Simulation summary

[GGA-PBEsol] HgBa2Ca2Cu3O8 (P4/mmm, tetragonal), uniaxial strain ε = +0.8% along [100]: lattice constant c = 15.86 angstrom, volumetric mass density = 6.193 g/cm^3, mean nearest-neighbor separation = 2.096 angstrom, minimum first-shell coordination distance d_min of Ca = 2.457 angstrom, maximum first-shell bond length around calcium = 2.494 angstrom, average lateral strain = -0.242 % [lab value: unstrained HgBa2Ca2Cu3O8 (Hg-1223, P4/mmm): a = 3.85, c = 15.95 Å (nominal formula, 6% occupied extra oxygen site)]
[revPBE] SrSnS3 (Amm2, orthorhombic): V/N = 26.2 Å^3/atom
[SevenNet-l3i5 (machine-learned potential)] BaCaF2Cl2 (R3m, rhombohedral): bulk modulus B0 = 33 GPa
[PBE+D3(BJ)] TaW3S4Se4 (P3m1, trigonal): a = 3.252 angstrom, lattice constant c = 24.84 angstrom, volumetric mass density = 8.589 g/cm^3, mean nearest-neighbor separation = 2.476 angstrom
[DFT-LDA] rock-salt LiBr (Fm-3m, cubic): V/N = 18.7 Å^3/atom [lab value: volume = 20.81 Å³/atom (diffraction)]
[GGA-PBE] Mn3WO6 (R3, rhombohedral): magnetic moment = 0.50 Bohr magnetons per atom
[DFT-LDA] 1T-SnSSe, -0.75% biaxial strain parallel to (0001) (remark: doubtful): direction-averaged hole mass mh (harmonic mean) = 0.844 mₑ
[WC] KYCu10 (P6/mmm) (remark: doubtful: it includes the strain energy of another functional's geometry): E_form = 0.03 eV per atom
[AM05] Pt3Au (Pm-3m, cubic): V/N = 15.5 Å^3/atom
[GW (G0W0 from PBEsol)] Ga4TeSe2S (P3m1, trigonal): theoretical smallest direct gap = 1.250 eV
[GGA-PBEsol] VNiSi (F-43m, cubic): magnetic moment = 0.27 Bohr magnetons per atom
[PBE0@PBE] NaLiS2 (P63/mmc): theoretical smallest direct gap = 2.713 eV
[GGA-PBE] ordered InP0.5As0.5 (P3m1, trigonal): V/N = 27.9 Å^3/atom
[GGA-PBEsol] BaSrZrTiO6 (I-4, tetragonal): theoretical band gap Eg = 2.53 eV
[GGA-PBE] ordered Sn3P0.5As1.5 (R-3m, rhombohedral) (remark: doubtful): average DOS within approximately ±0.2 eV of the Fermi level = 0.256 states/eV per atom
[MACE-MPA-0 (machine-learned potential)] MnZnTe2 (Cm), +1.5% biaxial strain in the (010) plane: energy relative to the unstrained structure = 2.994 meV per atom, half-trace of the in-plane stress tensor (compression negative) = 1.022 GPa
[SevenNet-l3i5+D3(BJ) (machine-learned potential)] GaNO4 (I-4, tetragonal): elastic stiffness coefficient c44 = 26.02 GPa
[PET-OMat-S (machine-learned potential)] WCr2B3 (Amm2): bulk modulus B0 = 287 GPa
[GGA-PBEsol] HfVO4 (Cm, monoclinic): V/N = 12.9 Å^3/atom
[GGA-PBEsol] LiNbO2S (Cc) (remark: doubtful): direction-averaged hole mass mh (harmonic mean) = 0.754 mₑ
[rev-vdW-DF2] alpha-HgI2: theoretical smallest direct gap = 0.948 eV [lab value: band gap = 2.13 eV (tetragonal, 298 K)]
[GFN1-xTB (tight binding)] CSi5 (P3m1, trigonal): bulk modulus B0 = 92 GPa
[GGA-PBEsol] InGa6As7 (R3m, rhombohedral), +0.8% biaxial strain parallel to (11-20): energy relative to the unstrained structure = 1.178 meV per atom, half-trace of the in-plane stress tensor (compression negative) = 1.112 GPa
[PET-OMat-S (machine-learned potential)] YRu2Ge2 (I4/mmm, tetragonal): V/N = 17.9 Å^3/atom [lab value: volume = 17.56 Å³/atom (diffraction)]
[GGA-PBEsol] ThRu3Si2 (P6/mmm, hexagonal), +3% biaxial strain parallel to (11-20): average DOS within approximately ±0.2 eV of the Fermi level = 0.760 states/eV per atom, energy relative to the unstrained structure = 31.11 meV per atom, half-trace of the in-plane stress tensor (compression negative) = 9.499 GPa
[PBE+D3(BJ)] Mo3WSe8 (Pmm2), -1.5% biaxial strain in the (010) plane: direction-averaged hole mass mh (harmonic mean) = 1.020 mₑ, energy relative to the unstrained structure = 6.757 meV per atom, half-trace of the in-plane stress tensor (compression negative) = -3.556 GPa
[DFT-LDA] Ruddlesden–Popper La2Ag2Ti3O10, under 5 GPa pressure: a = 3.771 angstrom, lattice constant c = 27.36 angstrom, volumetric mass density = 6.803 g/cm^3, mean nearest-neighbor separation = 1.963 angstrom, minimum first-shell coordination distance d_min of O = 1.727 angstrom, maximum first-shell bond length around oxygen = 1.939 angstrom [lab value: La2Ag2Ti3O10 (I4/mmm) at ambient pressure: a = 3.825, c = 28.884 Å (diffraction)]
[PBE+D3(BJ)] Sr2CuO2Br2 (I4/mmm, tetragonal), -1.2% biaxial strain parallel to (100): average DOS within approximately ±0.2 eV of the Fermi level = 0.131 states/eV per atom, energy relative to the unstrained structure = 1.726 meV per atom, half-trace of the in-plane stress tensor (compression negative) = -1.031 GPa
[PBE+U] MgCuO2 (P3m1, trigonal): magnetic moment = 0.25 Bohr magnetons per atom
[AM05] hcp Co (P63/mmc): magnetic moment = 1.57 Bohr magnetons per atom [lab value: saturation moment per atom = 1.7 μB (bulk)]
[GGA-PBE] tetragonal rutile SnO2, +1.5% biaxial strain parallel to (001) (remark: doubtful): energy relative to the unstrained structure = 4.157 meV per atom
[SevenNet-l3i5 (machine-learned potential)] ordered AlAs0.5Sb0.5 (P-4m2, tetragonal), +2% biaxial strain parallel to (001): lowest zone-centre optic mode frequency (negative when imaginary) = 81.52 cm-1